First-principles data

Task: estimate the DFT (PBE) result for Sn3Se2 (P21/m).
Answer: mass density 5.801 g cm⁻³, average nearest-neighbour interatomic distance 2.845 Å, unit-cell edge length a 7.938 Å, b 4.161 Å, c lattice constant 9.151 Å and conventional unit cell angle β 103.2 °

Q: What does DFT (PBE) give for cubic K2SiF6 (Fm-3m) (+3% biaxial strain in the (001) plane)?
A: The mass density is 2.487 g cm⁻³, the average nearest-neighbour interatomic distance is 1.995 Å, the shortest Si–X distance (X in the first shell) is 1.711 Å, the longest Si bond length in the first coordination shell is 1.722 Å and the out-of-plane strain normal to (001) is -2.439 %.
In the lab, unstrained K2SiF6 (cubic, Fm-3m) shows a density of 2.66 g/cm³.

Task: estimate the DFT (PBE) result for WC-type VN.
Answer: mass density 6.254 g cm⁻³, average nearest-neighbour interatomic distance 2.064 Å, unit-cell edge length a 2.742 Å, c lattice constant 2.648 Å and average nearest-neighbor distance at the 6-coordinate V site 2.064 Å
When VN (Fm-3m) is measured, the density is 6 g/cm³.

Q: What does DFT-LDA give for InB3Sb4 (R3m)?
A: The mass density is 6.324 g cm⁻³, the average nearest-neighbour interatomic distance is 2.321 Å, the unit-cell edge length a is 3.586 Å, the c lattice constant is 44.88 Å and the average nearest-neighbor distance at the 4-coordinate B site is 2.223 Å.

Task: estimate the DFT (PBEsol) result for Y3Ga2Al3N8 (Cm).
Answer: mass density 5.679 g cm⁻³, average nearest-neighbour interatomic distance 2.125 Å, unit-cell edge length a 20.40 Å, b 3.132 Å, c lattice constant 5.513 Å and conventional unit cell angle β 95.90 °

Task: estimate the DFT (PBE) result for TiSiO4 (P21).
Answer: mass density 2.021 g cm⁻³, average nearest-neighbour interatomic distance 1.697 Å, unit-cell edge length a 5.676 Å, b 5.264 Å, c lattice constant 7.697 Å and conventional unit cell angle β 90.02 °

Q: What does r2SCAN meta-GGA give for HfSnSe4 (Cm)?
A: The mass density is 5.669 g cm⁻³, the average nearest-neighbour interatomic distance is 2.591 Å, the unit-cell edge length a is 16.36 Å, the b is 5.300 Å, the c lattice constant is 8.602 Å and the conventional unit cell angle β is 105.6 °.

Task: estimate the DFT (PBE) result for ordered Mg0.125Cd0.875O (R3m).
Answer: mass density 5.984 g cm⁻³, average nearest-neighbour interatomic distance 2.176 Å, unit-cell edge length a 3.569 Å, c lattice constant 70.87 Å and average nearest-neighbor distance at the 4-coordinate Cd site 2.213 Å

Q: What does DFT (PBE) give for Al2NP (P3m1)?
A: The mass density is 2.694 g cm⁻³, the average nearest-neighbour interatomic distance is 2.037 Å, the unit-cell edge length a is 3.486 Å, the c lattice constant is 5.797 Å and the average first-shell bond length around the Al site is 2.099 Å.

Task: estimate the DFT (PBEsol) result for CuZnAs (F-43m) (+1% biaxial strain in the (001) plane).
Answer: mass density 6.874 g cm⁻³, average nearest-neighbour interatomic distance 2.520 Å, shortest As–X distance (X in the first shell) 2.520 Å, longest As bond length in the first coordination shell 2.520 Å and out-of-plane strain normal to (001) -1.761 %

Task: estimate the r2SCAN meta-GGA result for Pt2Ga (P-62m).
Answer: mass density 17.06 g cm⁻³, average nearest-neighbour interatomic distance 2.629 Å, unit-cell edge length a 7.341 Å, c lattice constant 2.878 Å and average first-shell bond length around the Pt site 2.801 Å

Q: What does r2SCAN meta-GGA give for ordered Hf0.25Ti0.75O2 (P-42m)?
A: The mass density is 6.162 g cm⁻³, the average nearest-neighbour interatomic distance is 1.901 Å, the unit-cell edge length a is 4.845 Å, the c lattice constant is 5.166 Å and the average nearest-neighbor distance at the 4-coordinate Ti site is 1.896 Å.

Q: What does DFT (PBEsol) give for ordered Ga0.5Al0.5N (P4/mmm)?
A: The mass density is 5.834 g cm⁻³ and the average nearest-neighbour interatomic distance is 2.070 Å.

Q: What does DFT (PBE) give for Ca2AsVO6 (I4/m)?
A: The mass density is 4.533 g cm⁻³, the average nearest-neighbour interatomic distance is 1.991 Å, the unit-cell edge length a is 5.349 Å, the c lattice constant is 7.734 Å and the average nearest-neighbor distance at the 6-coordinate As site is 1.871 Å.

Q: What does DFT (PBE) give for K5CsS6 (Amm2)?
A: The mass density is 2.175 g cm⁻³, the average nearest-neighbour interatomic distance is 2.694 Å, the unit-cell edge length a is 6.077 Å, the b is 15.14 Å, the c lattice constant is 8.638 Å and the average nearest-neighbor distance at the 2-coordinate Cs site is 3.436 Å.

Task: estimate the DFT-LDA result for ScYO3 (P3m1).
Answer: mass density 5.138 g cm⁻³, average nearest-neighbour interatomic distance 2.135 Å, unit-cell edge length a 3.489 Å, c lattice constant 5.574 Å and average nearest-neighbor distance at the 7-coordinate Sc site 2.240 Å
In the lab, ScYO3 (perovskite, Pnma) shows a density of 4.931 g/cm³ (from unit-cell volume).

Task: estimate the DFT-LDA result for HfVO4 (Pmc21).
Answer: mass density 4.846 g cm⁻³, average nearest-neighbour interatomic distance 1.855 Å, unit-cell edge length a 3.810 Å, b 9.053 Å, c lattice constant 5.829 Å and average nearest-neighbor distance at the 5-coordinate V site 1.856 Å

Task: estimate the DFT (PBEsol) result for α-PbF2.
Answer: mass density 8.581 g cm⁻³, average nearest-neighbour interatomic distance 2.424 Å, unit-cell edge length a 6.408 Å, b 3.864 Å, c lattice constant 7.666 Å and average first-shell bond length around the F site 2.527 Å
As measured, it has a density of 8240 kg/m³ (orthorhombic, 298 K) and a = 6.427, b = 3.891, c = 7.636 Å (diffraction, on the paper's own axes).

Q: What does r2SCAN meta-GGA give for Y2Zr2O7 (Fd-3m) (-0.8% biaxial strain in the (001) plane)?
A: The mass density is 5.489 g cm⁻³, the average nearest-neighbour interatomic distance is 2.127 Å, the shortest O–X distance (X in the first shell) is 2.075 Å, the longest O bond length in the first coordination shell is 2.264 Å and the out-of-plane strain normal to (001) is 0.531 %.

Q: What does DFT (PBEsol) give for InBNAs (P3m1)?
A: The mass density is 6.018 g cm⁻³, the average nearest-neighbour interatomic distance is 1.840 Å, the unit-cell edge length a is 3.434 Å, the c lattice constant is 5.797 Å and the average first-shell bond length around the N site is 1.528 Å.

Q: What does DFT-LDA give for YScAlN3 (Imm2)?
A: The mass density is 5.012 g cm⁻³, the average nearest-neighbour interatomic distance is 2.138 Å, the unit-cell edge length a is 3.120 Å, the b is 4.595 Å, the c lattice constant is 9.376 Å and the average nearest-neighbor distance at the 6-coordinate Al site is 2.173 Å.

Q: What does DFT-LDA give for spinel MgGa2O4 (+4.5% biaxial strain in the (001) plane)?
A: The mass density is 5.170 g cm⁻³, the average nearest-neighbour interatomic distance is 1.952 Å, the shortest Mg–X distance (X in the first shell) is 1.987 Å, the longest Mg bond length in the first coordination shell is 1.987 Å and the out-of-plane strain normal to (001) is -5.735 %.
In the lab, unstrained MgGa2O4 (spinel, Fd-3m) shows a density of 5.317 g/cm³ (single crystal, X-ray density).

Q: What does DFT (PBEsol) give for GaNi3 (Pm-3m)?
A: The mass density is 9.223 g cm⁻³, the average nearest-neighbour interatomic distance is 2.501 Å, the unit-cell edge length a is 3.537 Å and the average nearest-neighbor distance at the 12-coordinate Ga site is 2.501 Å.
Experimentally, it has a = 3.576 Å.

Q: What does DFT (PBEsol) give for NaCl-type LaSb?
A: The mass density is 6.444 g cm⁻³, the average nearest-neighbour interatomic distance is 3.226 Å, the unit-cell edge length a is 6.453 Å and the average nearest-neighbor distance at the 6-coordinate Sb site is 3.226 Å.
In experiments on LaSb (Fm-3m), a = 6.501 Å (diffraction).